First-principles data

| crystal | symmetry | functional | remark | result | experiment |
|---|---|---|---|---|---|
| MgCd₂O₃ | Cmc2₁ | DFT-r2SCAN | - | r2SCAN-BTE κl ∥ a at 300 K 6.68 W/m·K; phonon thermal conductivity along b at 300 K from r²SCAN Boltzmann transport calculations 8.25 W/m·K; κL,c(300 K) from DFT (r2SCAN) + phonon BTE 11.09 W/m·K; cutoff MFP giving half of the total lattice thermal conductivity at 300 K by the BTE with the r2SCAN meta-GGA 71.2 nm; average LTC at 300 K excluding isotope scattering, from r2SCAN Boltzmann transport calculations 8.91 W/m·K; four-phonon contribution to the total scattering rate of heat-carrying phonons at 300 K (BTE, r2SCAN) 11.2 % | - |
| BaGa₂Te₂Se₂ | Cccm | DFT-r2SCAN | - | r2SCAN-BTE κl ∥ a at 300 K 2.29 W/m·K; phonon thermal conductivity along b at 300 K from r²SCAN Boltzmann transport calculations 1.05 W/m·K; κL,c(300 K) from DFT (r2SCAN) + phonon BTE 0.88 W/m·K; cutoff MFP giving half of the total lattice thermal conductivity at 300 K by the BTE with the r2SCAN meta-GGA 17.9 nm; average LTC at 300 K excluding isotope scattering, from r2SCAN Boltzmann transport calculations 1.42 W/m·K; four-phonon contribution to the total scattering rate of heat-carrying phonons at 300 K (BTE, r2SCAN) 8.5 % | - |
| orthorhombic Ru₂Ge₃ | - | DFT-r2SCAN | - | r2SCAN-BTE κl ∥ a at 300 K 2.37 W/m·K; phonon thermal conductivity along b at 300 K from r²SCAN Boltzmann transport calculations 2.59 W/m·K; κL,c(300 K) from DFT (r2SCAN) + phonon BTE 3.18 W/m·K; cutoff MFP giving half of the total lattice thermal conductivity at 300 K by the BTE with the r2SCAN meta-GGA 31.1 nm; average LTC at 300 K excluding isotope scattering, from r2SCAN Boltzmann transport calculations 2.79 W/m·K; four-phonon contribution to the total scattering rate of heat-carrying phonons at 300 K (BTE, r2SCAN) 7.4 % | - |
| CuCdAlTe3 | Cm | DFT-r2SCAN | - | r2SCAN-BTE κl ∥ a at 300 K 4.90 W/m·K; phonon thermal conductivity along b at 300 K from r²SCAN Boltzmann transport calculations 6.25 W/m·K; κL,c(300 K) from DFT (r2SCAN) + phonon BTE 5.06 W/m·K; cutoff MFP giving half of the total lattice thermal conductivity at 300 K by the BTE with the r2SCAN meta-GGA 131.1 nm; average LTC at 300 K excluding isotope scattering, from r2SCAN Boltzmann transport calculations 5.50 W/m·K; four-phonon contribution to the total scattering rate of heat-carrying phonons at 300 K (BTE, r2SCAN) 15.8 % | - |
| Ca₂Hf₃O₈ | C2/m | DFT-r2SCAN | - | r2SCAN-BTE κl ∥ a at 300 K 5.64 W/m·K; phonon thermal conductivity along b at 300 K from r²SCAN Boltzmann transport calculations 7.20 W/m·K; κL,c(300 K) from DFT (r2SCAN) + phonon BTE 9.02 W/m·K; cutoff MFP giving half of the total lattice thermal conductivity at 300 K by the BTE with the r2SCAN meta-GGA 60.3 nm; average LTC at 300 K excluding isotope scattering, from r2SCAN Boltzmann transport calculations 7.18 W/m·K; four-phonon contribution to the total scattering rate of heat-carrying phonons at 300 K (BTE, r2SCAN) 3.8 % | - |
| Cd₃BeTe₄ | P4̄3m | r²SCAN+rVV10 | - | r2SCAN-BTE κl ∥ a at 300 K 4.47 W/m·K; phonon thermal conductivity along b at 300 K from r²SCAN Boltzmann transport calculations 4.47 W/m·K; κL,c(300 K) from DFT (r2SCAN) + phonon BTE 4.47 W/m·K; cutoff MFP giving half of the total lattice thermal conductivity at 300 K by the BTE with the r2SCAN meta-GGA 67.6 nm; average LTC at 300 K excluding isotope scattering, from r2SCAN Boltzmann transport calculations 4.55 W/m·K; four-phonon contribution to the total scattering rate of heat-carrying phonons at 300 K (BTE, r2SCAN) 21.8 % | - |
| Cu₂GaAlSe₄ | I4̄ | DFT-r2SCAN | - | r2SCAN-BTE κl ∥ a at 300 K 6.80 W/m·K; phonon thermal conductivity along b at 300 K from r²SCAN Boltzmann transport calculations 6.80 W/m·K; κL,c(300 K) from DFT (r2SCAN) + phonon BTE 6.83 W/m·K; cutoff MFP giving half of the total lattice thermal conductivity at 300 K by the BTE with the r2SCAN meta-GGA 242.8 nm; average LTC at 300 K excluding isotope scattering, from r2SCAN Boltzmann transport calculations 6.86 W/m·K; four-phonon contribution to the total scattering rate of heat-carrying phonons at 300 K (BTE, r2SCAN) 14.0 % | - |
| PrAsO₄ | I4₁/amd | DFT-r2SCAN | - | r2SCAN-BTE κl ∥ a at 300 K 9.89 W/m·K; phonon thermal conductivity along b at 300 K from r²SCAN Boltzmann transport calculations 9.89 W/m·K; κL,c(300 K) from DFT (r2SCAN) + phonon BTE 14.35 W/m·K; cutoff MFP giving half of the total lattice thermal conductivity at 300 K by the BTE with the r2SCAN meta-GGA 43.5 nm; average LTC at 300 K excluding isotope scattering, from r2SCAN Boltzmann transport calculations 11.39 W/m·K; four-phonon contribution to the total scattering rate of heat-carrying phonons at 300 K (BTE, r2SCAN) 6.0 % | - |
| MoTe₂ | P6₃/mmc | r²SCAN+rVV10 | - | r2SCAN-BTE κl ∥ a at 300 K 26.17 W/m·K; phonon thermal conductivity along b at 300 K from r²SCAN Boltzmann transport calculations 26.17 W/m·K; κL,c(300 K) from DFT (r2SCAN) + phonon BTE 2.42 W/m·K; cutoff MFP giving half of the total lattice thermal conductivity at 300 K by the BTE with the r2SCAN meta-GGA 99.4 nm; average LTC at 300 K excluding isotope scattering, from r2SCAN Boltzmann transport calculations 19.52 W/m·K; four-phonon contribution to the total scattering rate of heat-carrying phonons at 300 K (BTE, r2SCAN) 3.0 % | thermal conductivity = 19 W/(m K) (single crystal, in the basal plane, 300 K, beam-offset TDTR), thermal conductivity = 2.5 W/(m K) (single crystal, along c, 300 K, TDTR) |
| dolomite CaMg(CO₃)₂ | R3̄ | DFT-r2SCAN | - | r2SCAN-BTE κl ∥ a at 300 K 7.66 W/m·K; phonon thermal conductivity along b at 300 K from r²SCAN Boltzmann transport calculations 7.66 W/m·K; κL,c(300 K) from DFT (r2SCAN) + phonon BTE 6.23 W/m·K; cutoff MFP giving half of the total lattice thermal conductivity at 300 K by the BTE with the r2SCAN meta-GGA 17.9 nm; average LTC at 300 K excluding isotope scattering, from r2SCAN Boltzmann transport calculations 7.23 W/m·K; four-phonon contribution to the total scattering rate of heat-carrying phonons at 300 K (BTE, r2SCAN) 14.2 % | thermal conductivity = 4.7 W/(m K) (dolomite, single crystal, in the basal plane, 298 K), thermal conductivity = 4.3 W/(m K) (dolomite, single crystal, along c, 298 K) |
| α-Al2O3 | R-3c | DFT-r2SCAN | - | r2SCAN-BTE κl ∥ a at 300 K 34.66 W/m·K; phonon thermal conductivity along b at 300 K from r²SCAN Boltzmann transport calculations 34.66 W/m·K; κL,c(300 K) from DFT (r2SCAN) + phonon BTE 38.18 W/m·K; cutoff MFP giving half of the total lattice thermal conductivity at 300 K by the BTE with the r2SCAN meta-GGA 49.4 nm; average LTC at 300 K excluding isotope scattering, from r2SCAN Boltzmann transport calculations 35.89 W/m·K; four-phonon contribution to the total scattering rate of heat-carrying phonons at 300 K (BTE, r2SCAN) 3.1 % | thermal conductivity = 0.3 W/(cm K), or 30 W/(m K) (corundum, in the basal plane, 298 K), thermal conductivity = 35 W/(m K) (sapphire, single crystal, along c, 311 K, high vacuum apparatus) |
| Th3WN6 | Cmc21 | DFT-r2SCAN | - | r2SCAN-BTE κl ∥ a at 300 K 5.04 W/m·K; phonon thermal conductivity along b at 300 K from r²SCAN Boltzmann transport calculations 3.84 W/m·K; κL,c(300 K) from DFT (r2SCAN) + phonon BTE 6.56 W/m·K; cutoff MFP giving half of the total lattice thermal conductivity at 300 K by the BTE with the r2SCAN meta-GGA 77.3 nm; average LTC at 300 K excluding isotope scattering, from r2SCAN Boltzmann transport calculations 5.15 W/m·K; four-phonon contribution to the total scattering rate of heat-carrying phonons at 300 K (BTE, r2SCAN) 5.0 % | - |
| CaMn2As2 | P-3m1 | DFT-r2SCAN | without scattering by spins | r2SCAN-BTE κl ∥ a at 300 K 7.79 W/m·K; phonon thermal conductivity along b at 300 K from r²SCAN Boltzmann transport calculations 7.79 W/m·K; κL,c(300 K) from DFT (r2SCAN) + phonon BTE 5.41 W/m·K; average LTC at 300 K excluding isotope scattering, from r2SCAN Boltzmann transport calculations 7.03 W/m·K; lattice thermal conductivity along the most conductive direction at 300 K (BTE, r2SCAN) 7.79 W/m·K | - |
| Ca2LaFe2GaO8 | Pm | DFT-r2SCAN | without scattering by spins | r2SCAN-BTE κl ∥ a at 300 K 3.42 W/m·K; phonon thermal conductivity along b at 300 K from r²SCAN Boltzmann transport calculations 2.42 W/m·K; κL,c(300 K) from DFT (r2SCAN) + phonon BTE 3.58 W/m·K; average LTC at 300 K excluding isotope scattering, from r2SCAN Boltzmann transport calculations 3.15 W/m·K; lattice thermal conductivity along the most conductive direction at 300 K (BTE, r2SCAN) 3.59 W/m·K | - |
| YWB4 | Pbam | DFT-r2SCAN | - | r2SCAN-BTE κl ∥ a at 300 K 36.84 W/m·K; phonon thermal conductivity along b at 300 K from r²SCAN Boltzmann transport calculations 33.20 W/m·K; κL,c(300 K) from DFT (r2SCAN) + phonon BTE 54.17 W/m·K; cutoff MFP giving half of the total lattice thermal conductivity at 300 K by the BTE with the r2SCAN meta-GGA 235.9 nm; average LTC at 300 K excluding isotope scattering, from r2SCAN Boltzmann transport calculations 43.85 W/m·K; four-phonon contribution to the total scattering rate of heat-carrying phonons at 300 K (BTE, r2SCAN) 1.5 % | - |
| SrPbO₂ | P2₁/m | r²SCAN+rVV10 | - | r2SCAN-BTE κl ∥ a at 300 K 3.83 W/m·K; phonon thermal conductivity along b at 300 K from r²SCAN Boltzmann transport calculations 8.52 W/m·K; κL,c(300 K) from DFT (r2SCAN) + phonon BTE 1.37 W/m·K; cutoff MFP giving half of the total lattice thermal conductivity at 300 K by the BTE with the r2SCAN meta-GGA 24.2 nm; four-phonon contribution to the total scattering rate of heat-carrying phonons at 300 K (BTE, r2SCAN) 4.6 %; lattice thermal conductivity along the most conductive direction at 300 K (BTE, r2SCAN) 8.52 W/m·K | - |
| Ga8SbP7 | F-43m | DFT-r2SCAN | - | r2SCAN-BTE κl ∥ a at 300 K 37.01 W/m·K; phonon thermal conductivity along b at 300 K from r²SCAN Boltzmann transport calculations 37.01 W/m·K; κL,c(300 K) from DFT (r2SCAN) + phonon BTE 37.01 W/m·K; cutoff MFP giving half of the total lattice thermal conductivity at 300 K by the BTE with the r2SCAN meta-GGA 357.8 nm; average LTC at 300 K excluding isotope scattering, from r2SCAN Boltzmann transport calculations 38.86 W/m·K; four-phonon contribution to the total scattering rate of heat-carrying phonons at 300 K (BTE, r2SCAN) 9.7 % | - |
| monoclinic BiScO₃ | - | DFT-r2SCAN | - | r2SCAN-BTE κl ∥ a at 300 K 2.83 W/m·K; phonon thermal conductivity along b at 300 K from r²SCAN Boltzmann transport calculations 2.26 W/m·K; κL,c(300 K) from DFT (r2SCAN) + phonon BTE 2.37 W/m·K; cutoff MFP giving half of the total lattice thermal conductivity at 300 K by the BTE with the r2SCAN meta-GGA 11.8 nm; average LTC at 300 K excluding isotope scattering, from r2SCAN Boltzmann transport calculations 2.53 W/m·K; four-phonon contribution to the total scattering rate of heat-carrying phonons at 300 K (BTE, r2SCAN) 15.1 % | - |
| ilmenite-type ZnGeO₃ | R3̄ | DFT-r2SCAN | - | r2SCAN-BTE κl ∥ a at 300 K 10.81 W/m·K; phonon thermal conductivity along b at 300 K from r²SCAN Boltzmann transport calculations 10.81 W/m·K; κL,c(300 K) from DFT (r2SCAN) + phonon BTE 7.21 W/m·K; cutoff MFP giving half of the total lattice thermal conductivity at 300 K by the BTE with the r2SCAN meta-GGA 46.8 nm; average LTC at 300 K excluding isotope scattering, from r2SCAN Boltzmann transport calculations 9.78 W/m·K; four-phonon contribution to the total scattering rate of heat-carrying phonons at 300 K (BTE, r2SCAN) 9.0 % | - |
| CaB₂C₆ | Fmm2 | r²SCAN+rVV10 | - | r2SCAN-BTE κl ∥ a at 300 K 79.88 W/m·K; phonon thermal conductivity along b at 300 K from r²SCAN Boltzmann transport calculations 11.06 W/m·K; κL,c(300 K) from DFT (r2SCAN) + phonon BTE 68.82 W/m·K; cutoff MFP giving half of the total lattice thermal conductivity at 300 K by the BTE with the r2SCAN meta-GGA 32.5 nm; average LTC at 300 K excluding isotope scattering, from r2SCAN Boltzmann transport calculations 59.90 W/m·K; four-phonon contribution to the total scattering rate of heat-carrying phonons at 300 K (BTE, r2SCAN) 5.0 % | - |
| Si₂BP | I4̄2d | DFT-r2SCAN | - | r2SCAN-BTE κl ∥ a at 300 K 161.73 W/m·K; phonon thermal conductivity along b at 300 K from r²SCAN Boltzmann transport calculations 161.73 W/m·K; κL,c(300 K) from DFT (r2SCAN) + phonon BTE 164.71 W/m·K; cutoff MFP giving half of the total lattice thermal conductivity at 300 K by the BTE with the r2SCAN meta-GGA 463.2 nm; average LTC at 300 K excluding isotope scattering, from r2SCAN Boltzmann transport calculations 173.47 W/m·K; four-phonon contribution to the total scattering rate of heat-carrying phonons at 300 K (BTE, r2SCAN) 3.9 % | - |
| InGaSnO₅ | P2/m | DFT-r2SCAN | - | r2SCAN-BTE κl ∥ a at 300 K 9.35 W/m·K; phonon thermal conductivity along b at 300 K from r²SCAN Boltzmann transport calculations 24.47 W/m·K; κL,c(300 K) from DFT (r2SCAN) + phonon BTE 7.90 W/m·K; cutoff MFP giving half of the total lattice thermal conductivity at 300 K by the BTE with the r2SCAN meta-GGA 92.8 nm; average LTC at 300 K excluding isotope scattering, from r2SCAN Boltzmann transport calculations 14.23 W/m·K; four-phonon contribution to the total scattering rate of heat-carrying phonons at 300 K (BTE, r2SCAN) 5.0 % | - |
| HgCdTeSe | R3m | r²SCAN+rVV10 | without scattering by electrons | r2SCAN-BTE κl ∥ a at 300 K 1.02 W/m·K; phonon thermal conductivity along b at 300 K from r²SCAN Boltzmann transport calculations 1.02 W/m·K; κL,c(300 K) from DFT (r2SCAN) + phonon BTE 0.70 W/m·K; average LTC at 300 K excluding isotope scattering, from r2SCAN Boltzmann transport calculations 0.92 W/m·K; lattice thermal conductivity along the most conductive direction at 300 K (BTE, r2SCAN) 1.02 W/m·K | - |
| β-V₂O₅ | - | r²SCAN+D4 | - | r2SCAN-BTE κl ∥ a at 300 K 6.40 W/m·K; phonon thermal conductivity along b at 300 K from r²SCAN Boltzmann transport calculations 11.06 W/m·K; κL,c(300 K) from DFT (r2SCAN) + phonon BTE 1.86 W/m·K; four-phonon contribution to the total scattering rate of heat-carrying phonons at 300 K (BTE, r2SCAN) 8.0 %; cutoff MFP giving half of the total lattice thermal conductivity at 300 K by the BTE with the r2SCAN meta-GGA 17.9 nm; average LTC at 300 K excluding isotope scattering, from r2SCAN Boltzmann transport calculations 6.44 W/m·K | V2O5 (Pmmn): thermal conductivity = 4.4 W/(m K) (298 K) |